DFT results

Compound; Symmetry; System; Theory; Remark; Calculated band gap [eV]; experiment
Zr2GeSiO8; I-4; -; GGA-PBEsol; -; 3.93; -
As3In4N; R3m, no. 160; -; GGA-PBEsol; -; 0.00; -
Cd3HgSe4; P3m1, no. 156; -; GGA-PBE; doubtful: the gap is so narrow that the bands may be crossed or inverted; 0.12; -
BN (boron nitride); P6_3/mmc, no. 194; -1% biaxial strain in the (0001) plane; PBE0@PBE; -; 5.68; unstrained BN (hexagonal, P63/mmc): band gap 6.4 eV (approximate)
HfMo3WZr; R3m, no. 160; +3% biaxial strain in the (0001) plane; r²SCAN; -; 0.00; -
Ag2PbO2 (silver plumbite); C2/c, no. 15; -3% uniaxial strain along [100]; WC; -; 0.96; -
O5PdSe2; C2/c, no. 15; -3% biaxial strain in the (010) plane, other dimensions held; LDA; -; 0.52; -
NbMo; Cmmm; -; SCAN; -; 0.00; -
GeSi7VW3; Imm2, no. 44; -; GGA-PBE; -; 0.00; -
CdSSeZn; Pmm2, no. 25; -3% biaxial strain in the (001) plane; PBE0+D4; -; 2.50; Cd0.5Zn0.5S0.5Se0.5 (wurtzite, P63mc): band gap 2.45 eV (film, 300 K, optical transmission)
Ge3N8Si3; P-6, no. 174; -; HSE06@PBE; -; 4.50; -
Ga3SSe2; -; sheet; HSE06@PBE; -; 2.76; -
CaO6PbSn2; Amm2, no. 38; -; GGA-PBEsol; -; 1.74; -
Ge4LaLiZn4; P4mm, no. 99; -3% uniaxial strain along [110]; RPBE; -; 0.00; -
NbSi4Ti; C2/m, no. 12; +0.75% biaxial strain in the (001) plane; r²SCAN; -; 0.00; -
Pb2ZrTiO6 (PZT 50/50); Pmm2, no. 25; +1.5% biaxial strain in the (010) plane; LDA; -; 2.18; -
CCa2Sb2Y2; P-6m2, no. 187; on the lattice of Ca2Y2CAs2; GGA-PBEsol; -; 0.00; -
AlGaO3; R32, no. 155; -3.6% biaxial strain in the (10-10) plane, other dimensions held; HSE06@PBE; -; 6.27; AlGaO3 (alloy, R-3c): band gap 6.45 eV (film, XPS energy-loss onset)
Co3Ru; P-6m2, no. 187; -; GGA-PBEsol; -; 0.00; -
BaO6PbTi2; I4mm, no. 107; -; PW91; -; 1.96; -
AlN2Sc; P-6m2, no. 187; -; GLLB-SC; -; 3.67; -
Ta2O5 (tantalum pentoxide); C2/m, no. 12; -1% biaxial strain in the (001) plane; HSE06@PBE; -; 3.89; unstrained Ta2O5 (phase not stated): band gap 3.9 eV
S2SeTeTi2; P3m1, no. 156; -; r2SCAN+rVV10; -; 0.00; -
AgCuAl; P3m1; -; GGA-PBE; -; 0.00; -